First-principles data

Calculations on InGaSSe (R3m, #160) (-1.6% biaxial strain in the (0001) plane) with PBEsol+D3(BJ) yield a computed minimum vertical band gap of 1.012 eV.
With DFT-r2SCAN, we obtain for In<sub>2</sub>PAs (P3m1, #156) a computed minimum vertical band gap of 0.533 eV.
Calculations on InGa<sub>2</sub>Al<sub>3</sub>N<sub>6</sub> (indium gallium aluminum nitride) (P3m1, #156) (-3% uniaxial strain along [0001]) with HSE06@PBE yield a computed minimum vertical band gap of 2.567 eV.
With HSEsol, we obtain for InAlBN<sub>3</sub> (P3m1, #156) a computed minimum vertical band gap of 2.221 eV.
Calculations on GeSi<sub>4</sub>C<sub>5</sub> (I-4m2, #119) with DFT-PBE yield a computed minimum vertical band gap of 1.594 eV.
Calculations on an ultrathin sheet of ZrSn<sub>3</sub>S<sub>8</sub> (zirconium tin sulfide) (+2.4% biaxial strain in its plane) with DFT-r2SCAN yield a computed minimum vertical band gap of 1.406 eV.
Calculations on MgHgH<sub>3</sub>F (Amm2, #38) with DFT-PBEsol (remark: doubtful: the gap is so narrow that the bands may be crossed or inverted) yield a computed minimum vertical band gap of 0.497 eV.
Calculations on an ultrathin sheet of AlB<sub>3</sub>N<sub>2</sub>P<sub>2</sub> with DFT-HSE06 yield a computed minimum vertical band gap of 3.285 eV.
Calculations on MgCdZn<sub>4</sub>O<sub>6</sub> (magnesium cadmium zinc oxide) (P2/m, #10) with mBJ yield a computed minimum vertical band gap of 2.832 eV.
Calculations on HgZn<sub>5</sub>Te<sub>6</sub> (mercury zinc telluride) (Cm, #8) (-2% biaxial strain in the (100) plane) with HSE06@PBE yield a computed minimum vertical band gap of 1.684 eV.
Calculations on MgZnSn2O6 (R3) with DFT (LDA) yield a computed minimum vertical band gap of 2.072 eV.
With DFT-HSE06, we obtain for MgB<sub>2</sub>Cl<sub>8</sub> (P-3m1, #164) a computed minimum vertical band gap of 4.914 eV.
With r²SCAN+rVV10, we obtain for Mo<sub>4</sub>S<sub>3</sub>Se<sub>4</sub>Te (Cm, #8) (-0.8% uniaxial strain along [010]) a computed minimum vertical band gap of 1.185 eV.
With PBE0@PBE, we obtain for Sr3Si2Sb4 (C2/c) a computed minimum vertical band gap of 1.665 eV.
With HSE06@PBE, we obtain for B1 AgCl (+1.5% biaxial strain in the (110) plane) a computed minimum vertical band gap of 4.085 eV. Experiment gives unstrained AgCl (Fm-3m) a smallest direct gap of 5.15 eV (single crystal, direct transition at zone centre).
With PBE0, we obtain for Cu<sub>2</sub>InAlO<sub>4</sub> (copper indium aluminum oxide) (P2/m, #10) a computed minimum vertical band gap of 3.409 eV.
With DFT-PBE, we obtain for SiO<sub>2</sub> (P6<sub>4</sub>22, #181) (+4.5% uniaxial strain along [1-100], other dimensions held) a computed minimum vertical band gap of 5.479 eV. Experiment gives unstrained SiO2 (P42/mnm) an optical gap of 8.75 eV (single crystal, 290 K, optical absorption threshold).
Calculations on SiGeO4 (Pmn21) with PBE+U yield a computed minimum vertical band gap of 2.338 eV.
With HSEsol, we obtain for a sheet of Sb2SeTe2 a computed minimum vertical band gap of 1.229 eV.
With DFT (LDA), we obtain for 4H-SiC a computed minimum vertical band gap of 3.398 eV. Experimentally, SiC (3C, F-43m) has a smallest direct gap of 6.0 eV (298 K).
With DFT (LDA), we obtain for MgSiN<sub>2</sub> (R3m, #160) (+3% biaxial strain in the (0001) plane) a computed minimum vertical band gap of 1.496 eV. Experiment gives MgSiN2 (Pna21) a smallest direct gap of 6.35 eV (film, optical transmittance).
With GLLB-SC, we obtain for cubic CaTiO3 (Pm-3m) a computed minimum vertical band gap of 4.433 eV. Experimentally, CaTiO3 (orthorhombic perovskite, Pnma) has a smallest direct gap of 3.5 eV (Gamma-Gamma, approximate).
Calculations on Lu<sub>2</sub>CdS<sub>4</sub> thiospinel with PBE+D3(BJ) yield a computed minimum vertical band gap of 1.237 eV. Experiment gives it a band gap of 2.5 eV (powder, 300 K, optical).
Calculations on Sc<sub>4</sub>SiO<sub>8</sub> (C2/m, #12) (at 1.5 GPa) with DFT-r2SCAN yield a computed minimum vertical band gap of 4.177 eV.